According to LAK, orthorhombic Ag₈SiS₆ has a lattice constant a of 15.454 Å, a lattice constant b of 7.701 Å and a lattice constant c of 10.890 Å. Experimentally, it has a = 15.058, b = 7.436, c = 10.541 Å (298 K, powder XRD, on the paper's own axes). According to r²SCAN, A15 V₃Ir [No. 223] has an energy of formation of -0.57 eV per atom. At the LDA level, B2 MgAg [No. 221] shows a bulk modulus of 83 GPa. In experiments on it, the bulk modulus is 68.6 GPa (beta', single crystal, 77 K, from single-crystal elastic constants). At the r2SCANh level, hexagonal vanadium diboride shows a lattice constant a of 2.980 Å and a lattice constant c of 2.991 Å. As measured, it has a = 2.998, c = 3.055 Å (C32 (AlB2 type)). At the PBE level, orthorhombic samarium monoaluminate shows a lattice constant a of 5.360 Å, a lattice constant b of 7.542 Å and a lattice constant c of 5.319 Å. Experiment gives SmAlO3 (Pnma) a = 5.29, b = 7.474, c = 5.291 Å (diffraction, on the paper's own axes). According to PBE, Zn₂MoO₄(TeO₃) [No. 4] has a computed band gap of 3.37 eV. At the HSEsol level, RbBa₂P₅O₁₅ [No. 7] shows a lattice constant a of 8.648 Å, a lattice constant b of 7.293 Å, a lattice constant c of 13.853 Å and a cell angle β of 128.49 degrees. At the r2SCANh level, siderite (iron(II) carbonate) [No. 167] shows a computed band gap of 2.66 eV. At the PBEsol level, BaFeF₄ [No. 36] shows an energy of formation of -2.86 eV per atom. At the rev-vdW-DF2 level, matlockite-type bismuth(III) oxybromide (remark: without LO-TO splitting) shows a top optical phonon of 449 cm⁻¹. According to rVV10, Y-123 (yttrium barium cuprate) has a bulk modulus of 118 GPa. Measurements on it find a bulk modulus of 103 GPa (oxygen-deficient O7-δ, high-pressure X-ray diffraction). At the HSE06+D3 level, cubic barium zirconium oxide [No. 221] shows a highest phonon at Γ with LO-TO splitting of 724 cm⁻¹. At the PBE level, cubic silicon diphosphate [No. 205] shows a lattice constant a of 7.741 Å. As measured, SiP2O7 (Pa-3) has a = 7.48 Å (K6_1 type). According to revPBE, Li₂MoO₃(TeO₃) [No. 14] has a lattice constant a of 5.479 Å, a lattice constant b of 13.652 Å, a lattice constant c of 8.647 Å and a cell angle β of 124.15 degrees. According to LDA, YbFe₂O₄ [No. 166] has a spin moment of Yb of 0.21 μB, a spin moment of Fe of 2.99 μB and a spin moment of O of 0.14 μB. According to rVV10, potassium red bronze (KMo₃O₉) has a lattice constant a of 14.305 Å, a lattice constant b of 7.751 Å, a lattice constant c of 6.449 Å and a cell angle β of 92.49 degrees.